With DFT-HSE06, we obtain for TiSi2O6 (#192) a volume of 16 Å³/atom.
With r²SCAN+rVV10, we obtain for Ba9Na14K4O18 (#12) a formation energy of -1.9 eV/atom.
With DFT-r2SCAN, we obtain for the (111) face of purple plague (Al2Au) (#225) a surface energy of 1.2 J/m2.
With r²SCAN+rVV10, we obtain for Ba3VSe5 (P63/mcm) a shear modulus of 24 GPa and a Young's modulus of 60 GPa.
With HSEsol, we obtain for Cd15AlGe15BiAs32 (#1) a magnetic moment of 0.0 μB/atom.
Calculations on Ba3WO6 (P21/c) with DFT-r2SCAN yield a volume of 17 Å³/atom.
With DFT-r2SCAN, we obtain for Ni2Co2Li (#139) (remark: the magnetic order is undecided) a magnetic moment of 0.9 μB/atom.
With DFT-r2SCAN, we obtain for Mg2CoNiIr2 (Cmcm) a shear modulus of 64 GPa and a Young's modulus of 170 GPa.
With DFT-HSE06, we obtain for SiSe2 (I-43m) a calculated band gap of 3.6 eV. In the lab, SiSe2 (phase not stated) shows a band gap of 2.4 eV.
Calculations on C15 Mo2Zr (#227) with DFT-r2SCAN (remark: −1.28 eV and −1.12 eV on other faces) yield an adsorption energy of H2O by r2SCAN of -1.04 eV.
Calculations on Zn2Sb3I (#15) with r²SCAN+rVV10 yield a shear modulus of 23 GPa and a Young's modulus of 58 GPa.
Calculations on CuIr2B (#194) with DFT-r2SCAN yield a volume of 12 Å³/atom.
Calculations on the Tl2Ti3B4 (0001) surface (#164) with DFT-r2SCAN yield a work function of 4.2 eV.
With DFT-r2SCAN, we obtain for the WZr15N16 (01-11) surface (#164) a surface energy of 1.9 J/m2.
Calculations on ScHf3N4 (Pm-3m) with DFT-r2SCAN yield a density of 11.49 g/cm³, an energy above competing phases of 7 meV/atom, a cohesive energy of 7.29 eV/atom and a states at Fermi level of 0.26 per eV per atom.
Calculations on Sc2Y (#191) with DFT-r2SCAN yield a shear modulus of 33 GPa and a Young's modulus of 81 GPa.
With DFT-r2SCAN, we obtain for AlZn (#166) a shear modulus of 36 GPa and a Young's modulus of 95 GPa.
With r²SCAN+rVV10, we obtain for the Bi3PbIn4 (001) surface (#140) a surface energy of 0.5 J/m2.
Calculations on Lu2PbS4 (#227) with DFT-r2SCAN yield a magnetic moment of 0.0 μB/atom.
With an estimate of Ce³⁺'s light (PBEsol ΔSCF and a learned potential's force constants, scaled to measurement), we obtain for GdNaI4 (#13) an estimated energy of Ce³⁺'s 5d-4f emission of 3.11 eV.
Calculations on ReTa2 (#139) with DFT-r2SCAN yield a shear modulus of 134 GPa and a Young's modulus of 344 GPa.
Calculations on the Nb2MgO4 (010) surface (#58) with DFT-r2SCAN yield an ionization potential of 2.6 eV.
With r²SCAN+rVV10, we obtain for V_Te^{0} in Mg2Sr7Sb2Te6 (#164) (in the tellurium-rich limit) a formation energy of 4.8 eV.
With DFT-r2SCAN, we obtain for Ga3Ir4Fe (#146) a volume of 14 Å³/atom.
With r²SCAN+rVV10, we obtain for the Sn2Mg6NaK3O12 (001) surface (#12) (remark: about 3.7 eV more on a face of like energy) a semilocal ionisation energy of 1.30 eV and a semilocal electron affinity of -2.83 eV.
With r²SCAN+rVV10, we obtain for Ac2GaN3 (Cmc21) a magnetic moment of 0.0 μB/atom.
With r²SCAN, against HSE06's band edges, we obtain for O vacancy in LiTa5O13 (Pmc21) a O vacancy's donor level below the conduction-band bottom of 0.55 eV and a defect's deepest level, from the nearer band edge of 0.55 eV.
Calculations on ThTe (#225) with DFT-r2SCAN yield a magnetic moment of 0.0 μB/atom.
Calculations on the (102) surface of Hf3Ge2As4 (Pnma) with r²SCAN+rVV10 yield a surface energy of 1.4 J/m2.
With DFT-r2SCAN, we obtain for IrRh3 (#194) a density of 14.99 g/cm³, an energy above competing phases of 64 meV/atom, a cohesive energy of 5.82 eV/atom and a states at Fermi level of 1.48 per eV per atom.
Calculations on CsAlGeO4 (Pmma) with DFT-r2SCAN yield a density of 4.18 g/cm³ and a cohesive energy of 5.21 eV/atom.
With DFT-PBEsol, we obtain for ZnReTa2 (#225) a magnetic moment of 0.0 μB/atom.